First-principles data

crystal; symmetry; case; method; volume [Å³/atom]; expt.
tetragonal FeNaKF4; #107; -1% uniaxial strain along [001]; SevenNet-l3i5+D3(BJ) (machine-learned potential); 15.2; -
A15 V3Si; Pm-3n; -; SevenNet-l3i5 (machine-learned potential); 13.0; volume = 13.15 Å³/atom (diffraction)
purple plague (AuAl2); Fm-3m; at 10 GPa; DFT-PBEsol; 16.8; AuAl2 (Fm-3m) at ambient pressure: volume = 18.00 Å³/atom (diffraction)
rhombohedral AuSbO2; #166; -; PET-OMat-S (machine-learned potential); 17.7; -
ZnSiN2; P3m1; -; DFT-PBEsol; 10.5; -
MnCoNi6; R-3m; at 8 GPa; DFT-PBEsol; 10.3; -
orthorhombic Al12CuRu; #38; at 2.5 GPa; DFT-PBEsol; 15.3; -
cubic perovskite GeTiO3; -; -; r2SCAN+rVV10; 11.4; -